1. orthorhombic NiGe (space group Pnma): r²SCAN intrinsic resistivity at 300 K 11.0 μΩ-cm; vs expt.: NiGe (Pnma): resistivity 13.5 μΩ cm (film, 73 nm, 295 K)
2. Sc5PS4 (space group Immm, no. 71): r²SCAN intrinsic resistivity at 300 K 25.8 μΩ-cm